Computed values

magnesium aluminium oxide spinel, -1.5% biaxial strain in the (001) plane; GLLB-SC; calculated band gap: 9.1 eV
EuPt4Ga4 (P63/mmc); PBE+U; lattice constant a: 4.331 Å; lattice constant c: 21.19 Å
Ba2ScRuO6 (Fm-3m); GGA-PBEsol; formation energy: -2.6 eV/atom
ordered Ga0.5Al1.5O3 (R-3); r2SCAN meta-GGA; calculated smallest direct gap: 5.624 eV; vs lab value: Ga0.5Al1.5O3 (alloy, R-3c): band gap 7.88 eV (film, XPS energy-loss onset)